DFT results

compound, symmetry, system, functional, remark, result, expt.
CaPbSn2Te4, "Imma, #74", "Imma ordering, 62% unlike pairs", HSE06, -, energy relative to the P2/m order 1.413 meV/atom, -
211 MAX phase Ti2AlC, -, -, PBEsol, -, lattice constant a 3.038 Å; lattice constant c 13.63 Å; density 4.107 g/cm³; mean distance to the nearest neighbour 2.285 Å, "a = 3.04, c = 13.6 Å (MAX phase), density 4.11 g/cm³"
Cd5Mg3S7Te, Cm, -, SG4, -, energy of formation -0.79 eV/atom, -
Nb3MoRu2, "P4/mmm, #123", -, BEEF-vdW, -, lowest optical phonon at the zone centre (negative if imaginary) 88.91 cm⁻¹, -
Sr6SnO8, "Fm-3m, #225", -, PBEsol, without LO-TO splitting, top optical phonon 484 cm-1, -
AgNi3Au3In3, "P3m1, #156", -, PBEsol, -, density of states within about 0.2 eV of the Fermi level 0.471 states/eV per atom, -
Na2PbBr4, "C2/m, #12", -, PBEsol, -, mean electron mass 0.52 m_e, -
CrRh12Zn3, "P4/mmm, #123", -, PBEsol, without LO-TO splitting, top optical phonon 243 cm-1, -
RbZnInCl6, "P312, #149", -, PBEsol+D3, without LO-TO splitting, top optical phonon 281 cm-1, -
Au4Cu3Li, "I4/mmm, #139", -, MACE-MPA-0 (machine-learned potential), without LO-TO splitting, top optical phonon 364 cm-1, -
Au3Cu, "P6_3/mmc, #194", -, PBEsol, -, volume 15.7 Å³/atom, Au3Cu (Pm-3m): volume 15.76 Å³/atom (diffraction)
Pb2SnMg2Se5, I4mm, -, r²SCAN, -, hole mass (harmonic mean over directions) 0.227 m_e, -
Li2O, "Pnma, #62", uniaxial [001] strain of +0.75%, PBEsol, -, volume 7.7 Å³/atom, unstrained Li2O (Fm-3m): volume 8.19 Å³/atom (diffraction)
CaGeSeO6, "P312, #149", -, PBEsol, -, bulk modulus 121 GPa, -
BaMgZnGa2, "C2, #5", -, MACE-MPA-0 (machine-learned potential), -, energy of formation -0.33 eV/atom, -
GeCl2F3I, "Cmce, #64", -, r2SCAN+D3(BJ), -, density 3.386 g/cm³; mean distance to the nearest neighbour 2.037 Å; lattice constant a 6.404 Å; lattice constant b 8.397 Å; lattice constant c 23.88 Å; mean distance from the Ge site to its 3 nearest neighbours 1.691 Å, -